Computed values

Crystal & Space group & Method & Result & observed \\
\hline
HgBe7Te8 & R3m & r2SCAN+rVV10 & theoretical band gap 0.9 eV & - \\
CdS & P6$_{3}$/mmc, hexagonal & r2SCAN+rVV10 & V/N 24 Å3/atom & CdS (F-43m): volume = 24.81 Å³/atom (diffraction) \\
Ta$_{6}$In$_{3}$C$_{4}$ & P-3m1, trigonal & r2SCAN & V/N 15 Å3/atom & - \\
As2Se3 & R3c & r2SCAN+D4 & V/N 29 Å3/atom & As2Se3 (P21/c): volume = 25.93 Å³/atom (diffraction) \\